According to DFT-HSE06, Cd2ZnC10N4O8H14Cl4 (space group P-1) has a Debye temperature ΘD from the average sound velocity of 261.3 K.

At the RPA@r2SCAN level, NbRh2 (space group Fd-3m) shows an E_form of -0.2 eV per atom.

According to DFT (LDA), Ni3In (space group P63/mmc) has a magnetic moment per atom of 0.1 Bohr magnetons per atom.

When unstrained In6WO12 (R-3) is measured, the volume is 12.19 Å³/atom (diffraction). According to PET-MAD-S 1.6 (machine-learned potential), In6WO12 (space group R-3) (+1.5% biaxial strain parallel to (11-20)) has an atomic volume of 13 Å³/atom.